r²SCAN+rVV10 gives Ag3NpI2Cl6 in C2/m a volume per atom of 27.8 Å³/atom. r²SCAN+U predicts that trigonal NiSbAsO6 in P-31c has a volume per atom of 10.6 Å³/atom. r²SCAN+rVV10 gives K2GeP2 in Ibam a volume per atom of 27.9 Å³/atom. DFT-r2SCAN gives Sc2Ni6B in R-3m a volume per atom of 11.8 Å³/atom. DFT-r2SCAN predicts that TiCoRhIr in Pmmm has a volume per atom of 13.4 Å³/atom. r²SCAN+rVV10 predicts that trigonal Cs2LaTa6O3Br15 in P-31c has a volume per atom of 26.0 Å³/atom. DFT-r2SCAN gives monoclinic Ag4Zn2Al5 in C2/m a volume per atom of 16.5 Å³/atom. r²SCAN+U predicts that monoclinic Pu2Ti2O7 in C2/m has a volume per atom of 16.0 Å³/atom. r²SCAN+rVV10 gives orthorhombic La3SbSe6 in Cmc2_1 a volume per atom of 30.2 Å³/atom. DFT-r2SCAN predicts that RhAg2Zn5 in I4/mmm has a volume per atom of 14.5 Å³/atom. DFT-r2SCAN gives LaMg11Zn in C2/m a volume per atom of 23.1 Å³/atom. DFT-r2SCAN predicts that orthorhombic Mg2InNbN4 in Pmn2_1 has a volume per atom of 13.7 Å³/atom. DFT-r2SCAN predicts that rhombohedral Sc4Ru2PdCu in R-3m has a volume per atom of 16.7 Å³/atom. DFT-r2SCAN predicts that Ca2Pt4Zn5 in Fmmm has a volume per atom of 18.4 Å³/atom. r²SCAN+U gives monoclinic MnV4O12 in C2 a volume per atom of 13.6 Å³/atom. r²SCAN+rVV10 predicts that triclinic C5H4LiNO3S in P-1 has a volume per atom of 10.5 Å³/atom. When it is measured, the volume is 10.97 Å³/atom (293 K, diffraction). DFT-r2SCAN gives monoclinic Ag3Sn4 in C2/m a volume per atom of 23.4 Å³/atom. DFT-r2SCAN gives MnPd5Pt6 in Immm a volume per atom of 15.0 Å³/atom. DFT-r2SCAN gives hexagonal Hf4AuAlN2 in P-6m2 a volume per atom of 15.8 Å³/atom. r²SCAN+U+rVV10 predicts that tetragonal K3Mn2Br2Cl5 in I4/mmm has a volume per atom of 27.2 Å³/atom. DFT-r2SCAN gives tetragonal Ca2Pd5Zn2Ga in P4/mbm a volume per atom of 17.1 Å³/atom. DFT-r2SCAN gives tetragonal SrPd2Ge2 in I4/mmm a volume per atom of 19.9 Å³/atom. r²SCAN+rVV10 gives triclinic C2H3N3O4SZn in P-1 a volume per atom of 10.4 Å³/atom. Experimentally, it has a volume of 10.77 Å³/atom (291 K, diffraction). DFT-r2SCAN predicts that Ce2Co3Ge5 in Ibam has a volume per atom of 16.7 Å³/atom. DFT-r2SCAN predicts that barentsite (Na7Al(CO3)2(HCO3)2F4) has a volume per atom of 10.8 Å³/atom. Measurements on it find a volume of 10.98 Å³/atom (diffraction). DFT-r2SCAN predicts that Cs2CrH5 in P4/mmm has a volume per atom of 20.9 Å³/atom. DFT-r2SCAN predicts that orthorhombic Pd5Au6Sn in Immm has a volume per atom of 16.7 Å³/atom. DFT-r2SCAN gives NaCuMgF6 in P312 a volume per atom of 12.2 Å³/atom. DFT-r2SCAN predicts that Zr4Mn2Ge5 in Ibam has a volume per atom of 17.6 Å³/atom. r²SCAN+rVV10 gives monoclinic KHgBr2Cl in P2_1/m a volume per atom of 31.5 Å³/atom. DFT-r2SCAN gives La2GaSi in P21/m a volume per atom of 27.1 Å³/atom. DFT-r2SCAN gives RuPd8 in I4/mmm a volume per atom of 15.0 Å³/atom.